Computed values

Hg5Se2Te3 (space group C2) (-3% biaxial strain in the (001) plane) was studied in Stillinger-Weber (force field), where its total energy per atom referenced to zero strain equals 11.07 meV/atom and its avg. in-plane stress (+ = tension) equals -1.861 GPa.

RuAuC2O6 (space group #148) was studied in WC (remark: doubtful: it includes the strain energy of another functional's geometry), where its ΔE_f equals -0.81 eV atom⁻¹.

Within PBE, HfCaO2S (space group #123) is found to have an average volume per atom of 17.1 A^3/atom.

NaKI2 (space group #166) was studied in r²SCAN0, where its calculated direct band gap equals 5.928 eV.

In the lab, WC (P-6m2) shows a volume of 10.38 Å³/atom (300 K, diffraction). Within SevenNet-l3i5 (machine-learned potential), WC (space group P63mc) is found to have an average volume per atom of 12.6 A^3/atom.

MoWTaP3 (space group #8) was studied in PBEsol, where its average volume per atom equals 14.6 A^3/atom.

Zn4CdTe5 (space group #119) (uniaxial strain ε = -0.5% along [001]) was studied in PBE, where its hole effective mass m_h* harmonically averaged over directions equals 0.196 m0.

AgIn (space group C2/m) (+3% biaxial strain in the (001) plane, other dimensions held) was studied in LDA (VWN), where its DOS within ~0.2 eV of E_F equals 0.330 states/eV per atom and its average Fermi velocity equals 11.76 10⁵ m/s.

Within PBEsol, ZrTi2CrC4 (space group C2/m) (+0.5% biaxial strain in the (001) plane) is found to have a distance from Ti to its farthest first-shell neighbor of 2.206 Å and a relative change in the (001) interplanar spacing of -0.292 %.

BiBa2 (space group #139) was studied in SCAN, where its DOS within ~0.2 eV of E_F equals 0.480 states/eV per atom.

Within PBEsol, MoVN2 (space group #25) is found to have a density of 7.917 g/cm3, an average distance from each atom to its closest neighbor of 2.096 Å, a cell parameter a of 2.722 Å, a b lattice parameter of 2.795 Å, a unit-cell edge length c of 4.822 Å and an average distance from the V site to its 6 nearest neighbors of 2.089 Å.

Within LDA, Au4C3 (space group R-3m) (at 7.5 GPa) is found to have a DOS within ~0.2 eV of E_F of 0.428 states/eV per atom.

NiMo (space group P-6m2) (on the lattice of NiFe) was studied in PBEsol, where its calculated VBM–CBM gap equals 0.00 eV.

Within PBE, Nb2CN (space group P4/mmm) is found to have an average volume per atom of 11.0 A^3/atom.

Pt7NiSi8 (space group #6) was studied in LAK, where its DOS within ~0.4 eV of E_F equals 0.243 states/eV per atom.

WNbSe4 (space group #164) ((0001) plane strained biaxially by -2.4%) was studied in GFN1-xTB (tight binding), where its average volume per atom equals 17.6 A^3/atom.

Experimentally, WO3 (phase not stated) has a Debye temperature of 380 K (1 to 55 K, calorimetric, heat capacity). ReO3-type WO3 was studied in LDA, where its polycrystalline Poisson's ratio ν (Hill average) equals 0.279, its longitudinal wave speed c_L in a polycrystal equals 7.856 km/s, its S-wave velocity of the polycrystalline material equals 4.353 km/s and its elastic-constant Debye temperature T_D equals 606.8 K.

Within PBE+D3(BJ), LiBSe2 (space group #160) is found to have a ΔE_f of -0.33 eV atom⁻¹.

A two-dimensional structure of MoW2S6 (uniaxial strain of +4.8% parallel to the shortest primitive vector) was studied in HSE03, where its electron affinity equals 4.17 eV.

Within WC, InCuO (space group Cmme) (remark: doubtful: it includes the strain energy of another functional's geometry) is found to have a ΔE_f of -0.43 eV atom⁻¹.

Within optB88-vdW, TaHfZr2Ge4 (space group #47) is found to have a DOS within ~0.2 eV of E_F of 0.442 states/eV per atom.

Within CHGNet 0.3.0 (machine-learned potential), MoW2O9 (space group #164) (remark: without LO-TO splitting) is found to have an ω_max(Γ) of 967 1/cm.

Sn3CdS4 (space group #99) (at 4 GPa) was studied in rev-vdW-DF2, where its average volume per atom equals 21.1 A^3/atom.

Hf2SrBaO6 (space group #225) was studied in PET-OMat-S (machine-learned potential), where its total energy minus that of the P4/mmm configuration in which 33% of pairs are unlike equals 3.363 meV/atom.

Within PET-OMAD-S (machine-learned potential), SnCaNa2O4 (space group #12) ((010) plane strained biaxially by -0.8%) is found to have an average volume per atom of 12.6 A^3/atom.

VGaC2 (space group #156) ((0001) plane strained biaxially by +1.2%) was studied in r²SCAN, where its calculated VBM–CBM gap equals 0.00 eV.

GaCd4Ni5 (space group #83) was studied in LDA, where its DOS within ~0.2 eV of E_F equals 0.591 states/eV per atom.

Within WC, Nb2CaPbO6 (space group #123) is found to have a DOS within ~0.2 eV of E_F of 0.333 states/eV per atom.

FeAs2 (space group Pnnm) was studied in PET-MAD-S 1.6 (machine-learned potential), where its bulk elastic modulus equals 137 GPa.

Within MACE-MPA-0 (machine-learned potential), InGaN2 (space group #166) (remark: without LO-TO splitting) is found to have an ω_max(Γ) of 537 1/cm.

L10 PdFe was studied in SevenNet-0 (machine-learned potential), where its average volume per atom equals 13.8 A^3/atom.

Within PBEsol, SnKP (space group #186) is found to have a ΔE_f of -0.37 eV atom⁻¹.